Within DFT (PBEsol), rock-salt lanthanum nitride is found to have a bulk modulus of 130 GPa. As measured, it has a bulk modulus of 135 GPa (rocksalt (B1), powder, 300 K, high-pressure XRD). C2 Cu1 Mn7 in P4/mmm was studied in MACE-MPA-0 (machine-learned potential), where its bulk modulus equals 138 GPa.